Computed values

HSE06 run on Zr3As4 (space group I-43d, #220) finished: volume = 19.2 Å³/atom
r2SCAN+D3(BJ) run on Hf4N2AsTe (space group P-6m2, #187) finished: volume = 15.9 Å³/atom
r²SCAN run on ordered Ba0.5Sr1.5MgP2 (space group Cm, #8) finished: volume = 27.9 Å³/atom
r2SCAN+rVV10 run on InHBr2 (space group P6_3/mmc, #194) finished: volume = 20.9 Å³/atom
GFN1-xTB (tight binding) run on C (space group R-3m), +1.2% uniaxial strain along [0001] finished: volume = 8.7 Å³/atom; vs observed: unstrained C (Fd-3m): volume 5.67 Å³/atom (293 K, diffraction)
PET-OMAD-S (machine-learned potential) run on HfSnO4 (space group I-4m2, #119), +1.6% equibiaxial strain in (110) finished: volume = 14.0 Å³/atom
TPSS run on InAl2As3 (space group I-4m2, #119) finished: volume = 25.0 Å³/atom
PBEsol run on Sb4AlNAs4 (space group I-4, #82) finished: volume = 23.6 Å³/atom
LDA run on kawazulite (Bi2Te2Se), -3% uniaxial deformation along [1-100] finished: volume = 30.9 Å³/atom
PET-MAD-S 1.6 (machine-learned potential) run on InGa5AlAs7 (space group R3m, #160) finished: volume = 23.6 Å³/atom
rMS-RPBEl run on Cr5Te (space group Cmmm, #65), 8 GPa finished: volume = 12.3 Å³/atom
r²SCAN run on Ag2CuSn (space group Pmmm, #47) finished: volume = 17.3 Å³/atom
PBEsol run on B2PSb (space group R3m, #160), +1.5% equibiaxial strain in (11-20) finished: volume = 15.0 Å³/atom
PBEsol run on ZnNi4AlP (space group P4/mmm, #123) finished: volume = 11.6 Å³/atom
WC run on SnPbGe3Si3 (space group Pm, #6), -0.8% equibiaxial strain in (001) finished: volume = 24.7 Å³/atom
PBEsol run on Sr3GeO (space group Imma, #74) finished: volume = 25.0 Å³/atom; vs observed: Sr3GeO (Pnma): volume 25.73 Å³/atom (diffraction)
PBEsol run on Li2HfN2 (space group P-3m1, #164) finished: volume = 9.7 Å³/atom
vdW-DF2 run on MoZn2Ga (space group P4/mmm, #123) finished: volume = 16.1 Å³/atom
HSEsol+SOC run on ordered In0.625Al0.375As (space group R3m, #160) finished: volume = 25.6 Å³/atom
r²SCAN run on post-perovskite MgGeO3 (space group Cmcm) finished: volume = 9.1 Å³/atom; vs observed: MgGeO3 (C2/c): volume 10.88 Å³/atom (293 K, diffraction)
GFN1-xTB (tight binding) run on Zr3SSe5 (space group P3m1, #156), 2 GPa (remark: doubtful: it relaxed to a cell whose proportions differ from the given one's by over 8%) finished: volume = 22.9 Å³/atom
PBEsol run on Ta2WB2 (space group P4/mbm, #127) finished: volume = 12.0 Å³/atom
LDA run on Ge2As2O (space group Cmc21) finished: volume = 19.9 Å³/atom
PET-OMAD-S (machine-learned potential) run on wurtzite cadmium selenide (space group P6_3mc, #186) finished: volume = 28.2 Å³/atom; vs observed: volume 28.05 Å³/atom (diffraction)
PBEsol run on TiMo5 (space group P2/m, #10) finished: volume = 15.3 Å³/atom
LAK run on SrFePtP2 (space group I-4m2, #119) finished: volume = 18.4 Å³/atom
PET-OMat-S (machine-learned potential) run on Mg3Cd2HgS6 (space group P3m1, #156) finished: volume = 24.8 Å³/atom
HSE06 run on MgNi2Sb (space group Immm, #71) finished: volume = 14.2 Å³/atom; vs observed: MgNi2Sb (Fm-3m): volume 13.84 Å³/atom (diffraction)
SevenNet-l3i5 (machine-learned potential) run on Li3PTe4 (space group I-43m, #217) finished: volume = 25.3 Å³/atom
PBEsol run on hcp Cd (space group P63/mmc) finished: volume = 20.9 Å³/atom; vs observed: volume 21.59 Å³/atom (diffraction)
r2SCAN+D3(BJ) run on CdI2-type SiS2 (space group P-3m1) finished: volume = 18.0 Å³/atom; vs observed: SiS2 (I-42d): volume 21.34 Å³/atom (diffraction)
rVV10 run on ordered Al0.25Ga0.75Se0.5S0.5 (space group Pm, #6) finished: volume = 24.1 Å³/atom